Simulation summary

Compound & Space group & Case & Theory & Result & experiment \\
\hline
tetragonal MnFeCrO4 & P4_122 & - & r2SCAN+U & stiffness matrix element C11 273 GPa; stiffness matrix element C12 115 GPa; stiffness matrix element C13 152 GPa; stiffness matrix element C33 240 GPa; stiffness matrix element C44 82.3 GPa; stiffness matrix element C66 43.8 GPa & - \\
monoclinic CsTi5Te8 & C2/m & - & r2SCAN+rVV10 & bulk modulus 42 GPa & - \\
cubic V6AlSn & Pm-3 & - & r2SCAN meta-GGA & vanadium electric field gradient (Vzz) 1.70 ×10²¹ V/m²; asymmetry parameter of the electric field gradient at V 0.95; magnitude of CQ(V) 2.14 MHz; position of the highest-frequency peak in the vanadium NQR spectrum 0.414 MHz; aluminum electric field gradient (Vzz) 0.46 ×10²¹ V/m²; asymmetry parameter of the electric field gradient at Al 0.00 & - \\
stillwellite-type LaSiBO5 & P3_121 & - & r2SCAN meta-GGA & La 5d PDOS per atom integrated over occupied states 1.0; occupied La 5d band center relative to the valence band maximum -3.06 eV; La 4f PDOS per atom integrated over occupied states 0.2; occupied La 4f band center relative to the valence band maximum -2.07 eV; Si 3p PDOS per atom integrated over occupied states 0.9; occupied Si 3p band center relative to the valence band maximum -4.43 eV & - \\
hexagonal Ti5ZnSb3 & P6_3/mcm & 121Sb Mössbauer spectroscopy & r2SCAN meta-GGA & Sb isomer shift δ (vs. InSb) 1.98 mm/s; quadrupole coupling eQV_zz at the Sb site 3.00 mm/s; antimony electric field gradient (Vzz) -6.84 ×10²¹ V/m²; asymmetry parameter of the electric field gradient at Sb 0.70 & - \\
orthorhombic CaPd2As & Pnma & - & r2SCAN meta-GGA & orbital-resolved DOS at EF for Ca 3d (eV⁻¹ per Ca atom) 0.19; orbital-resolved DOS at EF for Pd 4d (eV⁻¹ per Pd atom) 0.31; orbital-resolved DOS at EF for As 4s (eV⁻¹ per As atom) 0.035; orbital-resolved DOS at EF for As 4p (eV⁻¹ per As atom) 0.54 & - \\
rhombohedral Ba2PbB6O12 & R-3 & - & r2SCAN shifted to the HSE06 gap + spin-orbit coupling & zero-frequency electronic refractive index 1.72; high-frequency dielectric constant ε∞ 2.97; n at 589 nm 1.75; optical anisotropy Δn in the long-wavelength limit 0.075; birefringence (λ = 589 nm) 0.079; Abbe number Vd 41 & - \\
hexagonal CaAl12O19 & P6_3/mmc & - & r2SCAN meta-GGA & calcium electric field gradient (Vzz) -0.94 ×10²¹ V/m²; asymmetry parameter of the electric field gradient at Ca 0.00; magnitude of CQ(Ca) 0.927 MHz; position of the highest-frequency peak in the calcium NQR spectrum 0.199 MHz & - \\
orthorhombic Ba7Ge3N2 & Cmmm & - & r2SCAN meta-GGA & cell volume per atom 31.6 Å³ per atom & - \\
hexagonal Ni3InSn5 & P6/mmm & - & r2SCAN meta-GGA & cell volume per atom 20.7 Å³ per atom & - \\
cubic HfFePtAl & F-43m & - & r2SCAN meta-GGA & Fermi-level DOS including spin-orbit effects 0.34 per eV per atom; cohesive energy with SOC 5.57 eV per atom & - \\
Fr2TcF6 & Fm-3m & - & r2SCAN meta-GGA & cell volume per atom 22.2 Å³ per atom & - \\
cubic Sr2GdPaO6 & Fm-3m & - & r2SCAN meta-GGA & average electron effective mass 0.66 m0 & - \\
Cu6Ga6Sn & Immm & - & r2SCAN meta-GGA & tin electric field gradient (Vzz) -2.22 ×10²¹ V/m²; asymmetry parameter of the electric field gradient at Sn 0.66 & - \\
triclinic LiCuPa2Se6 & P1 & - & r2SCAN+rVV10 & average net Bader charge per Li atom 0.90 e; average net Bader charge per Cu atom 0.40 e; average net Bader charge per Pa atom 2.17 e; average net Bader charge per Se atom -0.94 e & - \\
U2Nb3Ge4 & Pnma & - & r2SCAN meta-GGA & average atomic basin volume of uranium from Bader analysis 21.4 Å³; average atomic basin volume of niobium from Bader analysis 16.3 Å³; average atomic basin volume of germanium from Bader analysis 20.1 Å³ & - \\
rhombohedral TiHTeI & R3m & - & r2SCAN+rVV10 & cell volume per atom 20.8 Å³ per atom & - \\
Mg3AuIn & C2/m & - & r2SCAN meta-GGA & orbital-resolved DOS at EF for Au 5d (eV⁻¹ per Au atom) 0.043; orbital-resolved DOS at EF for In 5s (eV⁻¹ per In atom) 0.11; orbital-resolved DOS at EF for In 5p (eV⁻¹ per In atom) 0.52 & - \\
orthorhombic K2PtP2 & Cmcm & - & r2SCAN+rVV10 & electron effective mass me* along the a direction 0.45 m0; effective electron mass in the c direction 2.3 m0; effective electron mass in the b direction 4.2 m0 & - \\
hexagonal La6IrTe2 & P-62m & - & r2SCAN+rVV10 & logarithmic volume derivative of the magnetic moment 5.49; bulk modulus under hydrostatic loading 52.6 GPa & - \\
orthorhombic TaV2W3Mo6 & Cmmm & - & r2SCAN meta-GGA & unscreened plasma frequency 6.33 eV; rms Fermi velocity ⟨v_F²⟩^(1/2) 7.54 ×10⁵ m/s; ρ0 × λ 10.0 ×10⁻¹⁶ Ω m²; minimum plasma energy ħω_p 5.96 eV; maximum plasma frequency 6.56 eV; ρλ along the most favorable axis 9.11 ×10⁻¹⁶ Ω m² & - \\
Tl2CaHfO6 & R3 & - & r2SCAN meta-GGA & O 2p PDOS per atom integrated over occupied states 5.0; occupied O 2p band center relative to the valence band maximum -1.63 eV & - \\
MoRh3Ga2 & P4/mmm & - & r2SCAN meta-GGA & resistivity–mean free path product along the worst axis 15.3 ×10⁻¹⁶ Ω m² & - \\
cubic Ba2CaWO6 & Fm-3m & - & HSE06 hybrid DFT & calculated smallest valence-to-conduction band separation at the same k-point 4.32 eV; calculated band gap with SOC 4.25 eV; calculated minimum vertical band gap in the presence of SOC 4.31 eV & Ba2CaWO6 (I4/m): optical gap 3.6 eV (at room temperature, from the onset of optical absorption) \\